Calculated properties

BaFeRhP2 [No. 119] by rVV10 -> cell volume per atom 19.4 Å3/atom
Si4GeC3 [P-43m] by DFT (LDA) -> cell volume per atom 12.3 Å3/atom
Ca3YAl8 [No. 156] by DFT (PBEsol) -> cell volume per atom 20.6 Å3/atom
Hf2Cu [No. 123] by DFT (PBEsol) -> cell volume per atom 18.0 Å3/atom; vs expt.: Hf2Cu (I4/mmm): volume = 18.64 Å³/atom (diffraction)
beta-beryllia, (110) in-plane biaxial strain of +4.5% by MACE-MPA-0 (machine-learned potential) -> cell volume per atom 7.7 Å3/atom; vs expt.: unstrained BeO (P42/mnm): volume = 6.97 Å³/atom (diffraction)
BaAgZnGa2 [No. 119] by DFT (PBEsol) -> cell volume per atom 21.9 Å3/atom
KNa2P [No. 225] by DFT (r2SCAN) -> cell volume per atom 23.0 Å3/atom
AlB4N5 [I-4] by DFT (PBEsol) -> cell volume per atom 6.7 Å3/atom
Mn2FePb [No. 123] by hybrid DFT (HSE06) (remark: doubtful) -> cell volume per atom 18.4 Å3/atom
HfGa2 [No. 191] by r2SCAN+SOC -> cell volume per atom 17.2 Å3/atom; vs expt.: HfGa2 (I41/amd): volume = 17.36 Å³/atom (diffraction)
fcc elemental silver, uniaxial [110] strain of -2% by MEAM (force field) -> cell volume per atom 16.8 Å3/atom; vs expt.: unstrained Ag (Fm-3m): volume = 17.05 Å³/atom (293 K, diffraction)
Co2AlSi2 [P-3m1], -0.75% biaxial strain in the (10-10) plane by DFT (r2SCAN) -> cell volume per atom 11.9 Å3/atom